Computed values

| formula | functional | remark | top optical phonon [cm-1] | lab value |
|---|---|---|---|---|
| B3 AlSb | DFT-LDA | without LO-TO splitting | 316 | highest zone-centre phonon 319 cm⁻¹ (infrared reststrahlen reflectivity) |